First-principles data

* α-Sn: PBEsol V/N 34.9 Å³ per atom [measured: volume = 34.19 Å³/atom (diffraction)]
* orthorhombic Sr₂CuO₃(001) (space group Immm, #71), 12.7 Å film: r2SCAN (remark: doubtful) electronic density of states near the Fermi level (within about 0.2 eV) 0.113 states/eV per atom
* monoclinic Ni₃In₂Sb₂(010) (space group Cm, #8), 8.1 Å film: LDA E_vac − E_F 4.65 eV
* rhombohedral WSiC₂(112̄0) (space group R3m, #160), 4.6 Å film: PBEsol surface energy 2.16 J/m2
* hexagonal Pd₆SiGe₂ (space group P6̄, #174): LDA (VWN) electronic density of states near the Fermi level (within about 0.4 eV) 0.227 states/eV per atom
* fcc Ti(111), 4.7 Å film: PBEsol (remark: doubtful: it includes the strain energy of another functional's geometry) surface energy 1.90 J/m2 [measured: Ti (P63/mmc): mean surface energy = 1.7 J/m²]
* trigonal MgCd₂O₃(112̄0) (space group P3m1, #156), 3.5 Å film: PBE electron affinity (EA) 3.84 eV
* orthorhombic Ti₄CN (space group Cmmm, #65), neutral V_N, 24-atom cell: r2SCAN electronic density of states near the Fermi level (within about 0.4 eV) 0.605 states/eV per atom